LiAlTi2O6 [Pmm2] by SevenNet-0 (machine-learned potential) => mean atomic volume 13 Å3/atom
Ga3Al3P5As [Pmm2], +0.5% [100] uniaxial strain by DFT-PBE => mean atomic volume 21 Å3/atom
Ce3In [Pm-3m] by PET-OMat-S (machine-learned potential) => mean atomic volume 28 Å3/atom
WMoN2 [P3m1], 2 GPa by PET-MAD-S 1.6 (machine-learned potential) => mean atomic volume 10 Å3/atom
Ga2NAs [Cm], -0.5% biaxial strain in the (001) plane by DFT-r2SCAN => mean atomic volume 16 Å3/atom
ZnInAl [P4mm] by SevenNet-0 (machine-learned potential) (remark: doubtful: it relaxed to a cell whose proportions differ from the given one's by over 8%) => mean atomic volume 21 Å3/atom
AuAg9In2 [Cmmm], -1.2% biaxial strain in the (001) plane by DFT-PBE => mean atomic volume 18 Å3/atom
TiAgIr2 [P4/mmm] by PET-OMat-S (machine-learned potential) => mean atomic volume 15 Å3/atom
B2 YZn [Pm-3m] by DFT-PBE => mean atomic volume 23 Å3/atom; vs experiment: volume = 22.56 Å³/atom (diffraction)
TiSn3S4Se4 [C2/m], +2.4% [001] uniaxial strain by DFT-r2SCAN => mean atomic volume 25 Å3/atom
CsAlMnO4 [Imm2] by PBE+U => mean atomic volume 19 Å3/atom
GaInAsSb [R3m] by PET-OMat-S (machine-learned potential) => mean atomic volume 30 Å3/atom
GeSi3C6 [Cm], (010) biaxial strain, ε = +1.2% by CHGNet 0.3.0 (machine-learned potential) (remark: doubtful: it relaxed to a cell whose proportions differ from the given one's by over 8%) => mean atomic volume 10 Å3/atom
cobalt(II) selenide [P6_3/mmc], 2 GPa by DFT-PBEsol => mean atomic volume 14 Å3/atom; vs experiment: CoSe (P63/mmc) at ambient pressure: volume = 15.12 Å³/atom (diffraction)
Sc5Al3N8 [R-3m], 4 GPa by PET-MAD-S 1.6 (machine-learned potential) => mean atomic volume 10 Å3/atom
B20 nickel monosilicide [P2_13], -1.2% [001] uniaxial strain by DFT-PBEsol => mean atomic volume 11 Å3/atom; vs experiment: unstrained NiSi (Pnma): volume = 12.15 Å³/atom (diffraction)
TiMoTe4 [P-3m1] by rev-vdW-DF2 => mean atomic volume 26 Å3/atom
Zr4Pb4C5Ge3 [P3m1] by rev-vdW-DF2 => mean atomic volume 21 Å3/atom
Nb3TaO8 [C222], (100) biaxial strain, ε = -2% by PET-OMat-S (machine-learned potential) => mean atomic volume 12 Å3/atom
Si2CSn [Pmm2], 5 GPa by DFT-PBE => mean atomic volume 17 Å3/atom
rutile chromium dioxide [P4_2/mnm], +1.5% [001] uniaxial strain by SevenNet-0 (machine-learned potential) => mean atomic volume 10 Å3/atom; vs experiment: unstrained CrO2 (P42/mnm): volume = 9.50 Å³/atom (diffraction)
Lu2YSc3O9 [P3m1], (0001) biaxial strain, ε = +3% by PET-MAD-S 1.6 (machine-learned potential) => mean atomic volume 12 Å3/atom
Si9C [Cm] by DFT-PBEsol => mean atomic volume 18 Å3/atom
Li4In2GaAs [R-3m], -0.8% [11-20] uniaxial strain by SevenNet-0 (machine-learned potential) (remark: doubtful: it relaxed to a cell whose proportions differ from the given one's by over 8%) => mean atomic volume 19 Å3/atom
TiRuIrAl [P4mm], +1.5% [001] uniaxial strain by PET-MAD-S 1.6 (machine-learned potential) => mean atomic volume 14 Å3/atom
Ti2Ni [I4/mcm] by DFT (LDA) => mean atomic volume 14 Å3/atom; vs experiment: Ti2Ni (Fd-3m): volume = 15.11 Å³/atom (diffraction)
YAlN2 [P3m1] by DFT-PBEsol => mean atomic volume 11 Å3/atom
Li2InSn [P6_3/mmc], 2 GPa by DFT-PBEsol => mean atomic volume 22 Å3/atom
Sr2HfZrO6 [P4/mmm] by DFT-PBE => mean atomic volume 14 Å3/atom
Nb2RuPt [P4/mmm] by DFT-PBEsol => mean atomic volume 16 Å3/atom
AuInSn3 [Cc], -0.5% [001] uniaxial strain by DFT-r2SCAN => mean atomic volume 25 Å3/atom
indium niobate [Cmmm] by DFT-PBE => mean atomic volume 13 Å3/atom; vs experiment: InNbO4 (P2/c): volume = 11.96 Å³/atom (diffraction)